Q: What does HSE03 give for Sn3Ge4C (P3m1) (+2% uniaxial strain along [0001])?
A: The strain energy is 4.235 meV atom⁻¹ and the uniaxial stress σ (positive in tension) is 2.781 GPa.

Task: estimate the hybrid DFT (HSE06) result for VMnAl intermetallic (I4mm, No. 107).
Answer: Debye temperature (elastic) 658.7 K

Task: estimate the hybrid DFT (HSE06) result for GeC7 (P-43m, No. 215) (remark: doubtful: it includes the strain energy of another functional's geometry).
Answer: E_f 0.7 eV atom⁻¹

Q: What does DFT (r2SCAN) give for the platinum nickel silicide PtNiSi2 (Pmn21, No. 31)?
A: The average volume per atom is 14 Å3/atom.

Task: estimate the hybrid DFT (HSE06) result for the potassium lithium fluoride KLi2F3 (Immm, No. 71) ((010) in-plane biaxial strain of +1.6%).
Answer: theoretical minimum direct energy gap 9.255 eV, strain energy 1.344 meV atom⁻¹ and mean biaxial stress (tension positive) 1.117 GPa

Q: What does DFT (PBEsol) give for TaGa2SbO8 (Cmmm, No. 65)?
A: The average volume per atom is 11 Å3/atom.

Q: What does DFT (r2SCAN) give for ScSO (Cmce, No. 64)?
A: The hole effective mass m_h* harmonically averaged over directions is 0.472 m_e.

Task: estimate the HSE06+D3(BJ) result for NbS2F2 (P-1, No. 2).
Answer: theoretical minimum direct energy gap 2.736 eV, hole effective mass m_h* harmonically averaged over directions 3.454 m_e, Hill shear modulus 26.18 GPa, Hill Young's modulus E_H 66.22 GPa and Poisson's ratio (Voigt–Reuss–Hill average) 0.265

Q: What does DFT (PBEsol) give for zinc nitride (P63/mmc, No. 194)?
A: The average volume per atom is 12 Å3/atom.

Task: estimate the MACE-MPA-0 (machine-learned potential) result for Sr4PbTe3Se2 (Cm).
Answer: E_f -1.6 eV atom⁻¹

Task: estimate the rVV10 result for MnAl (P4/mmm) (at 10 GPa).
Answer: average volume per atom 12 Å3/atom

Task: estimate the LDA+SOC result for CSi3 (Pmmn, No. 59).
Answer: electronic density of states near the Fermi level (within about 0.4 eV) 0.108 states/eV per atom

Task: estimate the DFT (PBEsol) result for La3YS6 (P3m1) (-1.5% biaxial strain in the (11-20) plane, other dimensions held).
Answer: static relative permittivity 18

Task: estimate the DFT (PBEsol) result for Pd3Cu2Ge (Cmmm) (-3% uniaxial strain along [010], other dimensions held).
Answer: frequency of the lowest Γ-point optical mode (negative values denote imaginary frequencies) 101.4 cm^-1

Q: What does DFT (PBEsol) give for VLiNaKSe4 (I-4, No. 82)?
A: The E_f is -0.9 eV atom⁻¹.

Q: What does OFR2 give for AgHg2AlS4 (I-42m)?
A: The electron effective mass is 0.11 m_e.

Q: What does hybrid DFT (HSE06) give for Ge3Si11 (R3m, No. 160)?
A: The theoretical bandgap energy is 1.1 eV.

Q: What does DFT (PBEsol) give for FeNi4 intermetallic (Immm, No. 71)?
A: The electronic density of states near the Fermi level (within about 0.2 eV) is 1.175 states/eV per atom, the spin polarization near the Fermi level is -71.77 % and the maximum spin magnetic moment on a single atom is 2.666 μB.

Task: estimate the DFT (r2SCAN) result for kotulskite (palladium monotelluride) ((10-10) in-plane biaxial strain of -2.4%) (remark: without LO-TO splitting).
Answer: maximum zone-center phonon frequency (no LO-TO splitting) 192 cm^-1

Q: What does rev-vdW-DF2 give for hexagonal yttrium disilicide?
A: The average volume per atom is 19 Å3/atom.
Experiment gives it a volume of 17.71 Å³/atom (diffraction).

Q: What does DFT (r2SCAN) give for Nb3Rh intermetallic (P4/mmm, No. 123)?
A: The average volume per atom is 17 Å3/atom.
Measurements on Nb3Rh (Pm-3n) find a volume of 16.73 Å³/atom (diffraction).

Q: What does DFT (r2SCAN) give for the thallium tungsten oxide Tl6WO12 (R-3, No. 148)?
A: The theoretical density is 10.27 g cm⁻³, the average nearest-neighbour interatomic distance is 2.052 angstrom, the unit-cell edge length a is 9.769 angstrom, the cell length c is 9.399 angstrom and the mean Tl-site bond distance (CN = 6) is 2.300 angstrom.

Q: What does r2SCAN+D3(BJ)-ATM give for pyrochlore cadmium pyrotantalate (remark: without LO-TO splitting)?
A: The maximum zone-center phonon frequency (no LO-TO splitting) is 927 cm^-1.

Task: estimate the BLYP result for MoW2Ru3Ni6 intermetallic (C2/m, No. 12).
Answer: electronic density of states near the Fermi level (within about 0.4 eV) 0.833 states/eV per atom

Task: estimate the DFT-LDA result for the gold aluminum sulfide AuAlS2 (R-3m, No. 166) (remark: doubtful: it includes the strain energy of another functional's geometry).
Answer: E_f -0.8 eV atom⁻¹

Q: What does DFT (r2SCAN) give for YSc2InN4 (I4/mmm) (+2% uniaxial strain along [110])?
A: The strain energy is 4.542 meV atom⁻¹ and the uniaxial stress σ (positive in tension) is 5.879 GPa.

Q: What does hybrid DFT (HSE06) give for TiCu4TeS3 (Cm, No. 8)?
A: The average volume per atom is 19 Å3/atom.

Task: estimate the MACE-MPA-0 (machine-learned potential) result for pyrophanite (manganese titanate).
Answer: frequency of the lowest Γ-point optical mode (negative values denote imaginary frequencies) 151.4 cm^-1

Q: What does hybrid DFT (HSE06) give for t-hafnia?
A: The average volume per atom is 11 Å3/atom.
When HfO2 (P21/c) is measured, the volume is 11.53 Å³/atom (diffraction).

Q: What does PET-OMat-S (machine-learned potential) give for Ba2ScAsO6 (Fm-3m)?
A: The Hill shear modulus is 93.90 GPa, the Hill Young's modulus E_H is 231.0 GPa, the c11 is 242.3 GPa, the c12 is 92.86 GPa, the c44 is 109.4 GPa and the Poisson's ratio (Voigt–Reuss–Hill average) is 0.230.

Task: estimate the hybrid DFT (HSE06) result for Sr4PtAu intermetallic (P4/mmm, No. 123).
Answer: average volume per atom 36 Å3/atom

Q: What does SevenNet-l3i5 (machine-learned potential) give for Pd5Al7 (I4mm)?
A: The average volume per atom is 17 Å3/atom.